Tl6IrO12 (R-3) by r2SCAN (remark: the magnetic order is undecided) => largest atomic moment 1.08 μB, magnetisation 0.14 T, lead of parallel spins over the best other order 1 meV per magnetic atom
Zr3Co5Ni16 (P-43m), double counting: fixed, bands: r2scan, kelvin: 600 by r2SCAN+DMFT at 600 K with a fixed double counting, paramagnetic => paramagnet's gap by DMFT 0.0 eV, paramagnet's largest lasting local moment along one axis by DMFT 1.45 μB, largest instantaneous local moment along one axis by DMFT 1.78 μB
Cu2GeO4 (No. 88) by r2SCAN+U+rVV10 => net moment 0.00 μB/atom
Y2Co(SO4)2(TeO3)2 (No. 2) by r2SCAN+U => bulk modulus 48 GPa
Zn2In2Se5 (No. 194) by r2SCAN+rVV10 => net moment 0.00 μB/atom
Sc3MoN4 (P2/c) by r2SCAN => density 5.46 g/cm³, energy above competing phases -7 meV/atom, cohesive energy 6.39 eV/atom
NbWMn4 (P63mc), (10-11) surface by r2SCAN => surface energy 2.49 J/m2
FeAl (No. 123), (100) facet by r2SCAN => surface energy 2.28 J/m2
NbMnSi (No. 189) by r2SCAN => largest atomic moment 2.82 μB, magnetisation 0.00 T, size of the spin polarisation at Fermi level 0.00 %, lead of parallel spins over the best other order -80 meV per magnetic atom
SrC2 (No. 3) by r2SCAN => volume 17.1 Å³/atom; vs experiment: SrC2 (I4/mmm): volume 19.09 Å³/atom (diffraction)
Cr2Ga3Si (P2) by r2SCAN => volume 15.6 Å³/atom
HfHO (No. 115) by r2SCAN => energy of formation -2.10 eV/atom